Calculated properties

Compound & Space group & System & Functional & Remark & Result & experiment \\
\hline
Y$_4$CuTe$_3$ & #221 & - & r2SCAN+rVV10 & - & magnetic moment 0.2 μB per atom & - \\
KAsF6 & R-3 & - & r²SCAN & - & formation energy -2.6 eV atom⁻¹ & - \\
Ag$_2$CdGeS$_4$ & #33 & - & HSE & - & calculated E$_{gap}$ 2.0 eV & band gap 2.32 eV (UV/vis/NIR diffuse reflectance) \\
MgGeWN4 & R3 & - & HSE & - & calculated smallest direct band-gap energy E$_g$,dir 3.66 eV; calculated band gap including spin-orbit coupling 3.65 eV & - \\
Ta$_2$NbB$_6$ & #191 & - & GGA-PBEsol & - & formation energy -0.7 eV atom⁻¹ & - \\
LiCuSc2Se4 & P21/m & (10-1) surface & r²SCAN & - & VBM depth below vacuum 4.7 eV & - \\
Y$_2$Rh$_6$Si & #225 & - & r²SCAN & - & bulk elastic modulus 176 GPa & - \\
Al4B6O15 & R3 & - & r2SCAN+rVV10 & - & atomic volume 10 Å^3/atom & - \\
CuBa₁₀B₅N₁₂ (211) surface & No. 136 & - & r²SCAN & perhaps lowered by a distortion & specific surface energy 0.7 J/m^2 & - \\
Zr2Pt7Au & C2/m & (001) surface & r²SCAN & - & specific surface energy 1.2 J/m^2 & - \\
Ta$_3$Ru & #225 & - & r²SCAN & - & atomic volume 17 Å^3/atom & - \\
Fe$_4$GaS$_8$ & #216 & - & r2SCAN+rVV10 & - & modulus of rigidity (G) 45 GPa; Young modulus 111 GPa & - \\
BaCoGeO & #129 & - & r2SCAN+rVV10 & - & ρ 6.85 g/cm³; energy relative to competing phases 86 meV atom⁻¹; atomization energy per atom 4.93 eV atom⁻¹; density of states at the Fermi level 0.22 per eV per atom & - \\
K$_3$PtO$_4$ & #123 & (101) slab & r²SCAN & - & VBM depth below vacuum 3.2 eV & - \\
ScB$_4$ & #127 & - & r²SCAN & - & modulus of rigidity (G) 106 GPa; Young modulus 266 GPa & - \\
BiCdZnO$_2$(PO$_4$) & #62 & - & r²SCAN & - & magnetic moment 0.0 μB per atom & - \\
ordered In$_{1.5}$Ga$_{0.5}$O$_3$ & #8 & - & r²SCAN & - & formation energy -1.8 eV atom⁻¹ & - \\
SnSeS & #31 & - & r²SCAN & - & magnetic moment 0.0 μB per atom & - \\
NdTbGaAlO$_6$ & #4 & - & HSE & - & ρ 7.58 g/cm³; energy relative to competing phases 33 meV atom⁻¹ & - \\
Nb4VSi3 & I4/mcm & - & r²SCAN & - & formation energy -0.7 eV atom⁻¹ & - \\
CoPtP & Pmn21 & - & r²SCAN & - & formation energy -0.5 eV atom⁻¹ & - \\
Lu$_2$Sc$_2$O$_4$(OH)$_2$Se & #166 & (0001) slab & HSE06, as a correction to r2SCAN+rVV10 & - & IP (HSE06, most stable facet) 2.45 eV; electron affinity (EA) from the HSE06 hybrid functional -0.55 eV & - \\
NiCu$_2$Be$_2$ & #127 & (210) slab, spin-paired calculation & r²SCAN & - & specific surface energy 1.9 J/m^2 & - \\
Li$_4$CaZn & #187 & - & r²SCAN & - & atomic volume 22 Å^3/atom & - \\
Na2TlVO4 & I-42m & N on O's site & the study of a defect (r2SCAN, against HSE06's band edges, with one trapped carrier's self-interaction removed) & - & defect formation energy for a midgap Fermi level, minimized over the allowed atomic chemical potentials 2.74 eV; peak position of the acceptor luminescence band 1.92 eV & - \\
CsTi$_3$Sn$_2$Sb$_3$ & #191 & - & r2SCAN+rVV10 & - & formation energy -0.4 eV atom⁻¹ & - \\
Sc$_4$Te$_4$Se & #12 & - & HSE & - & calculated E$_{gap}$ 0.0 eV & - \\
Ag3Be6O6(BO3) & P-62m & neutral O vacancy, O-rich & HSE & - & energy of formation 4.1 eV & - \\
Lu$_2$Ti$_3$O$_7$S$_2$ & #11 & (001) slab & r²SCAN & - & VBM depth below vacuum 7.0 eV & - \\
NaBi3O8 & C2/m & (401) surface & r2SCAN+rVV10 & - & VBM depth below vacuum 7.8 eV & - \\
2H-SiC & - & - & HSE06 (on a learned potential's structures, which DFT didn't relax again where its forces were small, with any size correction from that potential's own relaxations, and in HSE06's lattice) & - & HSE06-calculated migration energy E$_m$ of Cu_i along the easiest route 1.24 eV & - \\
SrCaFe$_2$O$_5$ & #19 & - & r²SCAN & - & bulk elastic modulus 130 GPa & - \\